Computed values

compound, symmetry, functional, computed bandgap [eV], experiment
Tl2Np2TiS6, "C2/m, monoclinic", HSE06, 0.66, -
Fr2SeCl6, "Fm-3m, cubic", HSE06, 3.36, -
FeTaO4, "Pnc2, orthorhombic", HSE06, 3.74, -
Rb(HF)(H2PO4), "Pna21, orthorhombic", HSE06, 7.61, -
rock-salt SnSb, -, r2SCAN+rVV10, 0.00, "SnSb (alloy, R-3m): band gap = 0 eV (metallic, no gap)"
GdMnSbO6, "P312, trigonal", r2SCAN+U, 2.90, -
Sr3Mg2Sb4, "C2/m, monoclinic", r2SCAN+rVV10, 0.00, -
Ag3CuSe2, "Ibam, orthorhombic", HSE06, 1.01, -